{"compound": "δ-Ni3Ta", "method": "EAM (force field)", "atomic volume [Å³/atom]": 11.9, "experiment": "volume 12.22 Å³/atom (diffraction)"}
{"compound": "ZrHf2Se4S2", "system": "two-dimensional (2D) nanosheet", "method": "DFT (PBE)", "remark": "doubtful: it includes the strain energy of another functional's geometry", "mixing energy relative to isostructural Hf2ZrSe6 and Hf2ZrS6 sheets [meV per atom]": -0.360}
{"compound": "MoSTe", "space_group": "P3m1, no. 156", "system": "Sb dopant on a Te site (site 3 of 4), 1 out of 12", "method": "PBE+D3(BJ)", "unit cell dimension a [Å]": 3.312, "cell parameter along the c axis [Å]": 25.73, "avg. dopant–NN distance (3 neighbors) [Å]": 2.796, "relative change in mean atomic volume [%]": -0.254}
{"compound": "Ni4As3Se5", "space_group": "R3", "system": "Pd substituting for Ni (next to 3 As and 3 Se), 1 in 8", "method": "DFT (PBE)", "remark": "doubtful: it includes the strain energy of another functional's geometry", "substitution energy [eV]": -0.09}